Task: estimate the DD-PBE0 result for tetragonal AlTlLi2Se4 [No. 82] ((001) in-plane biaxial strain of -2%).
Answer: calculated band gap 2.5 eV

Q: What does HSE06+D3(BJ) give for tetragonal Hf3Se2 [No. 139] (uniaxial [110] strain of +1.5%)?
A: The calculated band gap is 0.0 eV.

Q: What does mBEEF give for orthorhombic Rh2TiHfBa2P4 [No. 21]?
A: The calculated band gap is 0.0 eV.

When ScNbO4 (P2/c) is measured, the optical gap is 4.8 eV (from a fit with excitons, not a Tauc plot, at room temperature, by diffuse reflectance, on a powder).
Task: estimate the PBEsol result for cubic scandium niobate [No. 216] (keeping the AlNbO4 lattice).
Answer: calculated band gap 5.1 eV

Q: What does PBEsol give for monoclinic Ag2SiSe3 [No. 14] (uniaxial [010] strain of -1.2%)?
A: The calculated band gap is 0.6 eV.

Q: What does HSE06 give for rhombohedral Cd4MgSe2Te3 [No. 160] (pressure: 4 GPa)?
A: The calculated band gap is 1.3 eV.

Q: What does GW (G0W0 from PBE) give for orthorhombic AuRbSe [No. 63]?
A: The calculated band gap is 3.0 eV.

Q: What does SCAN give for Sn2Si [P3m1]?
A: The calculated band gap is 0.0 eV.

Task: estimate the HSE06 result for tetragonal ScSrBa2 [No. 99].
Answer: calculated band gap 0.0 eV

Task: estimate the sX-LDA result for cubic InZnLaSr [No. 216].
Answer: calculated band gap 0.0 eV

Q: What does OFR2 give for orthorhombic PdNa2F3Br [No. 38]?
A: The calculated band gap is 0.2 eV.

Task: estimate the PBEsol result for rhombohedral Ag3K2CsSb2 [No. 166] (keeping the RbK2Ag3Sb2 lattice).
Answer: calculated band gap 0.9 eV